{"formula": "Fe4SbAs", "sg": "#99", "case": "-2.4% biaxial strain in the (110) plane", "xc": "PBEsol", "atomic volume [Å³ per atom]": 13.3}
{"formula": "Co3NiSi4", "sg": "R3", "xc": "PBE", "atomic volume [Å³ per atom]": 11.0}
{"formula": "SnAl2PbO6", "sg": "#123", "xc": "r2SCAN", "atomic volume [Å³ per atom]": 10.4}
{"formula": "norsethite MgBaC2O6", "sg": "#167", "case": "at 12 GPa", "expt.": "MgBaC2O6 (R32) at ambient pressure: volume = 12.21 Å³/atom (diffraction)", "xc": "PET-OMAD-S (machine-learned potential)", "atomic volume [Å³ per atom]": 10.7}
{"formula": "zinc blende gallium mononitride", "sg": "#216", "case": "+1.5% biaxial strain in the (001) plane", "expt.": "unstrained GaN (P63mc): volume = 11.52 Å³/atom (diffraction)", "xc": "MACE-MPA-0 (machine-learned potential)", "atomic volume [Å³ per atom]": 11.8}
{"formula": "BC8 elemental tin", "case": "+1% uniaxial strain along [001]", "expt.": "unstrained Sn (I41/amd): volume = 27.06 Å³/atom (298 K, diffraction)", "xc": "GFN1-xTB (tight binding)", "atomic volume [Å³ per atom]": 30.0}
{"formula": "elemental tantalum (Ta)", "sg": "#229", "expt.": "volume = 18.01 Å³/atom (diffraction)", "xc": "LDA", "atomic volume [Å³ per atom]": 17.2}
{"formula": "cubic perovskite lanthanum aluminium oxide", "case": "+1.5% uniaxial strain along [110]", "expt.": "unstrained LaAlO3 (Pm-3m): volume = 11.11 Å³/atom (diffraction)", "xc": "PBE+D4", "atomic volume [Å³ per atom]": 10.9}
{"formula": "Sn2Ge3Si3", "sg": "Pm", "case": "+2.4% biaxial strain in the (001) plane", "xc": "r2SCAN", "atomic volume [Å³ per atom]": 25.5}
{"formula": "MgPbSSe", "sg": "#25", "xc": "PET-OMat-S (machine-learned potential)", "atomic volume [Å³ per atom]": 26.7}
{"formula": "WV", "sg": "#65", "case": "+1% biaxial strain in the (001) plane", "xc": "revPBE", "atomic volume [Å³ per atom]": 15.2}
{"formula": "Ru2Ni", "sg": "#164", "xc": "PBEsol", "atomic volume [Å³ per atom]": 12.6}
{"formula": "TaTiSn2O6", "sg": "#25", "case": "-1% biaxial strain in the (001) plane", "xc": "PBEsol", "atomic volume [Å³ per atom]": 12.6}
{"formula": "HgBa2B2O6", "sg": "#166", "case": "at 4 GPa", "xc": "SevenNet-l3i5+D3(BJ) (machine-learned potential)", "atomic volume [Å³ per atom]": 13.8}
{"formula": "bcc elemental iron", "expt.": "volume = 11.78 Å³/atom (298 K, diffraction)", "xc": "PBEsol", "atomic volume [Å³ per atom]": 11.0}
{"formula": "TaTiC2", "sg": "#166", "xc": "PBEsol", "atomic volume [Å³ per atom]": 10.5}